Calculated properties

Mg3Hg2S4Se (11-20) surface (space group R3m, No. 160), d_slab = 8.2 Å; GGA-PBEsol; E_vac − E_CBM: 4.20 eV
3C-SiC (space group F-43m), (110) surface, 9.2 Å film, hydrogen-capped; PBE+D3(BJ); E_vac − E_CBM: 3.10 eV
Na3SbS4 (space group I-43m), (001) surface, 14.2 Å film; LDA; E_vac − E_CBM: 4.32 eV
VTaO5 (010) surface (space group P21/m, No. 11), d_slab = 9.3 Å; r²SCAN; E_vac − E_CBM: 5.21 eV
half-Heusler ZrCoSb (space group F-43m), (110) surface, 8.6 Å film; r²SCAN; E_vac − E_CBM: 3.87 eV
bismuth antimonide (11-20) surface (space group R3m, No. 160), d_slab = 6.7 Å; GGA-PBE; E_vac − E_CBM: 4.30 eV
InAl4P3As2 (space group Cm), (010) surface, 8.0 Å film; r²SCAN; E_vac − E_CBM: 4.12 eV
Bi2ScSbTe6 (space group Cm, No. 8), atomically thin sheet, layer number N = 1; GGA-PBE (remark: doubtful); E_vac − E_CBM: 3.93 eV
PtTiSiGe (100) surface (space group Pmn21, No. 31), d_slab = 3.7 Å; LDA; E_vac − E_CBM: 4.31 eV
AlN, (110) film, about 11 Å thick; rSCAN; E_vac − E_CBM: 2.82 eV
ZnSn5O6 (space group Pm, No. 6), atomically thin sheet, thickness of 2 layers; PBE+D3(BJ) (remark: doubtful); E_vac − E_CBM: 3.06 eV
vanadium(III) oxide chloride (space group Pmmn, No. 59), atomically thin sheet, layer number N = 1; r²SCAN; E_vac − E_CBM: 5.43 eV
hafnium germanate (010) surface (space group Cmmm, No. 65), d_slab = 13.4 Å; GGA-PBE; E_vac − E_CBM: 5.94 eV
RbO (100) surface (space group Immm, No. 71), d_slab = 8.3 Å; WC; E_vac − E_CBM: 0.93 eV
Cd3SSeTe (010) surface (space group Imm2, No. 44), d_slab = 8.9 Å; GGA-PBE; E_vac − E_CBM: 4.28 eV
SnSi5 (11-20) surface (space group P3m1, No. 156), 4.0 Å film with H-terminated surfaces; HSEsol; E_vac − E_CBM: 2.80 eV
antimony(III) telluride (space group Pnma, No. 62), atomically thin sheet, thickness of 2 layers; PBE+D3; E_vac − E_CBM: 4.21 eV
YSc2In3N6 (space group C2/m), (100) surface, 20.9 Å film; r²SCAN; E_vac − E_CBM: 2.65 eV
monoclinic copper germanium sulfide (010) surface (space group Cc, No. 9), d_slab = 11.1 Å; LDA; E_vac − E_CBM: 4.83 eV
ordered MnS0.5Se0.5 (11-20) surface (space group P3m1, No. 156), d_slab = 4.0 Å; GGA-PBEsol (remark: not the ground state); E_vac − E_CBM: 4.49 eV
Al2S3 (space group R-3c), (10-10) surface, 7.0 Å film; HSE06; E_vac − E_CBM: 3.70 eV
orthorhombic germanium monosulfide, atomically thin sheet, thickness of 4 layers; HSE06; E_vac − E_CBM: 3.29 eV; vs lab value: GeS (Pnma): electron affinity = 4.11 eV (photoemission ionisation energy minus band gap)
AlIn2N3, thin (100)-oriented layer, slab thickness of about 10 Å, surface indexed in the ordered cell; GGA-PBE; E_vac − E_CBM: 4.37 eV
SnHfS4 (010) surface (space group Pc, No. 7), d_slab = 6.3 Å; AM05; E_vac − E_CBM: 5.28 eV